Relaxed structures from a DFT study of GaSb (F-43m) with Ge on 3.12% of the Ga sites (5.5×10²⁰ cm⁻³); periodic array of neutral dopants, at the undoped r2SCAN+rVV10 lattice

They can include metastable forms, forms that only their symmetry keeps from distorting, and reference structures, such as a clean host or a free molecule. Many lattices were held, and may come from another functional.

A doped cell (31 Ga, 1 Ge and 32 Sb atoms), relaxed in r2SCAN on the undoped crystal's lattice:
64
Lattice="12.2093 0 0 0 12.2093 0 0 0 12.2093" pbc="T T T"
Ge 0 0 0
Ga 6.105 0 0
Ga 9.148 3.061 0.013
Ga 0 6.105 0
Ga 6.105 6.105 0
Ga 3.061 9.148 0.013
Sb 7.625 1.528 1.528
Sb 4.579 4.579 1.527
Sb 10.681 4.585 1.528
Sb 1.528 7.625 1.528
Sb 7.631 7.631 1.527
Sb 4.585 10.681 1.528
Sb 1.553 1.553 1.553
Sb 10.656 10.656 1.553
Ga 9.148 0.013 3.061
Ga 6.1 3.055 3.055
Ga 12.197 3.061 3.061
Ga 3.055 6.1 3.055
Ga 9.154 6.109 3.055
Ga 0.013 9.148 3.061
Ga 6.109 9.154 3.055
Ga 3.061 12.197 3.061
Sb 4.579 1.527 4.579
Sb 10.681 1.528 4.585
Sb 1.527 4.579 4.579
Sb 7.631 4.578 4.578
Sb 4.578 7.631 4.578
Sb 10.683 7.631 4.579
Sb 1.528 10.681 4.585
Sb 7.631 10.683 4.579
Ga 0 0 6.105
Ga 6.105 0 6.105
Ga 3.055 3.055 6.1
Ga 9.154 3.055 6.109
Ga 0 6.105 6.105
Ga 6.105 6.105 6.105
Ga 3.055 9.154 6.109
Ga 9.154 9.154 6.1
Sb 1.528 1.528 7.625
Sb 7.631 1.527 7.631
Sb 4.578 4.578 7.631
Sb 10.683 4.579 7.631
Sb 1.527 7.631 7.631
Sb 7.631 7.631 7.631
Sb 4.579 10.683 7.631
Sb 10.681 10.681 7.625
Ga 3.061 0.013 9.148
Ga 0.013 3.061 9.148
Ga 12.197 9.148 9.148
Ga 9.148 12.197 9.148
Ga 6.109 3.055 9.154
Ga 3.055 6.109 9.154
Ga 9.154 6.1 9.154
Ga 6.1 9.154 9.154
Sb 4.585 1.528 10.681
Sb 10.656 1.553 10.656
Sb 1.528 4.585 10.681
Sb 7.631 4.579 10.683
Sb 4.579 7.631 10.683
Sb 10.681 7.625 10.681
Sb 1.553 10.656 10.656
Sb 7.625 10.681 10.681
Ga 3.061 3.061 12.197
Ga 9.148 9.148 12.197
